First-principles data

[DFT-PBE] Ce2ScCo6 (space group P-3m1): cell volume per atom = 14.5 Å³ per atom
[r²SCANh] MgB₂C₂ (space group P-3m1, No. 164): cell volume per atom = 7.3 Å³ per atom
[DFT-r2SCAN] TaZrS₃ (space group P6₃22, No. 182): cell volume per atom = 19.6 Å³ per atom
[DFT-r2SCAN] AlVOs₂ (space group P4/mmm, No. 123): cell volume per atom = 13.5 Å³ per atom
[DFT-PBE] Gd₂O₃ (space group Pnma, No. 62): cell volume per atom = 13.8 Å³ per atom [experiment: Gd2O3 (Ia-3): volume = 15.80 Å³/atom (293 K, diffraction)]
[r²SCAN+U] FeMnYO₄ (space group R3m, No. 160): cell volume per atom = 12.9 Å³ per atom
[DFT-r2SCAN] Ni₂MnZrSb₂ (space group I-42d, No. 122): cell volume per atom = 18.4 Å³ per atom
[DFT-PBEsol] V₂BeO₆ (space group I4/mmm, No. 139): cell volume per atom = 22.7 Å³ per atom
[DFT-PBE] MoLaBO₆ (space group P2₁, No. 4): cell volume per atom = 13.2 Å³ per atom [experiment: MoLaBO6 (P21/c): volume = 12.84 Å³/atom (173 K, diffraction)]
[DFT-r2SCAN] MoHgMgO₄ (space group F-43m, No. 216): cell volume per atom = 22.4 Å³ per atom
[DFT-r2SCAN] ZnFe₆Ge₆ (space group P6/mmm, No. 191): cell volume per atom = 13.9 Å³ per atom
[DFT-r2SCAN] BiThGeTaO₈ (space group I-4, No. 82): cell volume per atom = 13.1 Å³ per atom
[DFT-r2SCAN] BiK₂TeO₆ (space group Fm-3m, No. 225): cell volume per atom = 14.0 Å³ per atom
[DFT-PBE] MnHfTaO6 (space group P42nm): cell volume per atom = 11.9 Å³ per atom
[DFT-r2SCAN] α-ZrSb₂: cell volume per atom = 24.8 Å³ per atom [experiment: volume = 24.13 Å³/atom (diffraction)]
[DFT-PBE] Ge4Te2SeS (space group P1): cell volume per atom = 25.5 Å³ per atom